Calculated properties

Calculations on HfZrCN (space group P3m1) with PET-OMAD-S (machine-learned potential) yield a shear modulus (Hill average) of 73.76 GPa, a Young's modulus (Hill average) of 198.3 GPa, an elastic constant C11 of 382.6 GPa, an elastic constant C12 of 129.2 GPa, an elastic constant C13 of 75.41 GPa and an elastic constant C33 of 604.2 GPa.

Calculations on Zn₃Bi₂ (space group Pn3̄m) with PET-OMAD-S (machine-learned potential) yield a shear modulus (Hill average) of 5.60 GPa, a Young's modulus (Hill average) of 16.10 GPa, an elastic constant C11 of 50.10 GPa, an elastic constant C12 of 39.38 GPa and an elastic constant C44 of 5.76 GPa.

With PET-OMAD-S (machine-learned potential), we obtain for Ga3NPAs (space group Imm2) a shear modulus (Hill average) of 47.80 GPa, a Young's modulus (Hill average) of 122.6 GPa, a Poisson's ratio (Hill average) of 0.283, a Vickers hardness (empirical estimate) of 7.217 GPa, a longitudinal speed of sound in a polycrystal of 5.516 km/s and a transverse speed of sound in a polycrystal of 3.035 km/s.

Calculations on Pt₂NiCu₃ (space group P3̄m1) with EAM (force field) yield a shear modulus (Hill average) of 44.67 GPa, a Young's modulus (Hill average) of 122.3 GPa, an elastic constant C11 of 234.6 GPa, an elastic constant C12 of 129.5 GPa, an elastic constant C13 of 107.1 GPa and an elastic constant C33 of 249.9 GPa.

With PBE+D3(BJ), we obtain for HfTiN₂Cl₂ (space group Pmm2) a shear modulus (Hill average) of 34.31 GPa, a Young's modulus (Hill average) of 82.39 GPa and a Poisson's ratio (Hill average) of 0.201.

With SevenNet-l3i5+D3(BJ) (machine-learned potential), we obtain for ZnTlAlO₄ (space group R3m) a shear modulus (Hill average) of 44.16 GPa, a Young's modulus (Hill average) of 120.7 GPa, an elastic constant C11 of 202.9 GPa, an elastic constant C12 of 120.7 GPa, an elastic constant C13 of 116.9 GPa and an elastic constant C33 of 245.0 GPa.

With EAM (force field), we obtain for Fe₆PtAg (space group P4/mmm) a shear modulus (Hill average) of 28.79 GPa, a Young's modulus (Hill average) of 80.22 GPa, an elastic constant C11 of 161.8 GPa, an elastic constant C12 of 103.4 GPa, an elastic constant C13 of 125.2 GPa and an elastic constant C33 of 123.2 GPa.

Calculations on cubic titanium(IV) carbide with CHGNet 0.3.0 (machine-learned potential) yield a shear modulus (Hill average) of 102.8 GPa, a Young's modulus (Hill average) of 274.1 GPa, an elastic constant C11 of 443.3 GPa, an elastic constant C12 of 190.8 GPa, an elastic constant C44 of 89.53 GPa and a Poisson's ratio (Hill average) of 0.334. In the lab, it shows a shear modulus of 184 GPa, a Young's modulus of 440 GPa, a C11 of 500 GPa (NaCl structure), a C12 of 113 GPa (cubic, single crystal, 298 K), a C44 of 175 GPa (NaCl structure) and a Poisson's ratio of 0.19.

With SevenNet-l3i5 (machine-learned potential), we obtain for niobium monophosphide (NbP) (space group P6̄m2) a shear modulus (Hill average) of 125.4 GPa, a Young's modulus (Hill average) of 307.1 GPa, an energy relative to the I41md structure of -29.01 meV/atom, a Poisson's ratio (Hill average) of 0.225, a longitudinal speed of sound in a polycrystal of 7.427 km/s and a transverse speed of sound in a polycrystal of 4.425 km/s.

Calculations on Mg₄CdZnO₆ (space group P3̄m1) with SevenNet-0 (machine-learned potential) yield a shear modulus (Hill average) of 67.95 GPa, a Young's modulus (Hill average) of 177.3 GPa, an elastic constant C11 of 252.2 GPa, an elastic constant C12 of 103.0 GPa, an elastic constant C13 of 92.74 GPa and an elastic constant C33 of 281.2 GPa.

Calculations on Ge3Sn (space group P-4m2) with PET-OMAD-S (machine-learned potential) yield a shear modulus (Hill average) of 28.09 GPa, a Young's modulus (Hill average) of 71.89 GPa, an elastic constant C11 of 95.96 GPa, an elastic constant C12 of 25.52 GPa, an elastic constant C13 of 41.78 GPa and an elastic constant C33 of 79.34 GPa.

Calculations on DyPtBi (space group F4̄3m) with PET-OMat-S (machine-learned potential) yield a shear modulus (Hill average) of 44.47 GPa, a Young's modulus (Hill average) of 113.8 GPa, an elastic constant C11 of 141.5 GPa, an elastic constant C12 of 58.15 GPa, an elastic constant C44 of 46.44 GPa and a Poisson's ratio (Hill average) of 0.279.

Calculations on PbSi₅C₃Ge₃ (space group Pm) with PET-OMat-S (machine-learned potential) yield a shear modulus (Hill average) of 38.67 GPa and a Young's modulus (Hill average) of 98.40 GPa.

Calculations on Tl2Ga2SeTe3 (space group Cmmm) with PET-OMAD-S (machine-learned potential) yield a shear modulus (Hill average) of 13.95 GPa, a Young's modulus (Hill average) of 35.75 GPa, a highest zone-centre vibration of the computed cell of 239.4 cm⁻¹, an energy relative to the Fmm2 order of -1.364 meV/atom, a Poisson's ratio (Hill average) of 0.282 and a longitudinal speed of sound in a polycrystal of 2.498 km/s.

Calculations on PtPdSi (space group Pm) with SevenNet-l3i5 (machine-learned potential) yield a shear modulus (Hill average) of 26.87 GPa, a Young's modulus (Hill average) of 76.95 GPa, a Poisson's ratio (Hill average) of 0.432, a longitudinal speed of sound in a polycrystal of 4.237 km/s, a transverse speed of sound in a polycrystal of 1.470 km/s and an elastic Debye temperature of 203.2 K.

With GFN1-xTB (tight binding), we obtain for zinc-blende gallium mononitride (space group F4̄3m) a shear modulus (Hill average) of 54.43 GPa, a Young's modulus (Hill average) of 137.6 GPa, an energy relative to the wurtzite structure of -10.82 meV/atom, a Poisson's ratio (Hill average) of 0.264, a Vickers hardness (empirical estimate) of 8.219 GPa and a longitudinal speed of sound in a polycrystal of 5.616 km/s. Experiment gives it a Knoop hardness of 1830 kgf/mm² (zincblende). Experiment gives GaN (F-43m) a Young's modulus of 293 GPa (film, Berkovich nanoindentation). Experiment gives GaN (P63mc) a shear modulus of 120 GPa (isotropic average) and a Poisson's ratio of 0.18 (single crystal, 298 K). Experiment gives GaN (wurtzite, P63mc) a longitudinal speed of sound of 8 km/s.

Calculations on Cu₂GaAl₂ (space group P3m1) with PET-OMat-S (machine-learned potential) yield a shear modulus (Hill average) of 29.01 GPa, a Young's modulus (Hill average) of 78.83 GPa, an elastic constant C11 of 142.2 GPa, an elastic constant C12 of 81.09 GPa, an elastic constant C13 of 53.35 GPa and an elastic constant C33 of 176.7 GPa.

With MACE-MPA-0 (machine-learned potential), we obtain for Ba₂YTaS₆ (space group Fm3̄m) (under 4 GPa pressure) a shear modulus (Hill average) of 31.49 GPa, a Young's modulus (Hill average) of 82.73 GPa, an elastic constant C11 of 151.1 GPa, an elastic constant C12 of 35.39 GPa and an elastic constant C44 of 20.44 GPa.

With PBE, we obtain for gallia (Ga₂O₃) (space group R3̄) (fixed Al₂O₃ cell) a shear modulus (Hill average) of 110.9 GPa, a Young's modulus (Hill average) of 294.8 GPa, an elastic constant C11 of 520.3 GPa, an elastic constant C12 of 252.6 GPa and an elastic constant C13 of 187.6 GPa. In experiments on unstrained Ga2O3 (C2/m), the Young's modulus is 209.3 GPa (single crystal, resonant ultrasound spectroscopy). In experiments on unstrained Ga2O3 (β, C2/m), the shear modulus is 88 GPa (298 K, Voigt average of measured single-crystal stiffnesses).

Calculations on simple cubic elemental tin with MACE-MPA-0 (machine-learned potential) yield a shear modulus (Hill average) of 16.17 GPa, a Young's modulus (Hill average) of 43.36 GPa, an elastic constant C11 of 110.2 GPa, an elastic constant C12 of 12.88 GPa and an elastic constant C44 of 6.02 GPa. Experiment gives Sn (I41/amd) a shear modulus of 18.4 GPa (cast) and a Young's modulus of 55 GPa (polycrystal, rolled).

With PET-OMAD-S (machine-learned potential), we obtain for double perovskite barium yttrium tantalate (space group Fm3̄m) a shear modulus (Hill average) of 79.23 GPa, a Young's modulus (Hill average) of 200.5 GPa, an elastic constant C11 of 291.5 GPa, an elastic constant C12 of 68.07 GPa, an elastic constant C44 of 62.78 GPa and a Poisson's ratio (Hill average) of 0.266.

With PET-OMAD-S (machine-learned potential), we obtain for niningerite (magnesium monosulfide) a shear modulus (Hill average) of 54.18 GPa, a Young's modulus (Hill average) of 129.7 GPa, an elastic constant C11 of 144.8 GPa, an elastic constant C12 of 34.62 GPa, an elastic constant C44 of 53.58 GPa and a Poisson's ratio (Hill average) of 0.197.

Calculations on MoCo₂Al (space group P4/mmm) (fixed TiCo₂Al cell) with PBEsol (remark: doubtful) yield a shear modulus (Hill average) of 69.10 GPa, a Young's modulus (Hill average) of 189.4 GPa, an elastic constant C33 of 234.0 GPa, a Poisson's ratio (Hill average) of 0.371, a longitudinal speed of sound in a polycrystal of 6.340 km/s and a transverse speed of sound in a polycrystal of 2.875 km/s.

Calculations on PdNi₃Si₄ (space group Pm) with PET-OMat-S (machine-learned potential) yield a shear modulus (Hill average) of 60.70 GPa and a Young's modulus (Hill average) of 161.4 GPa.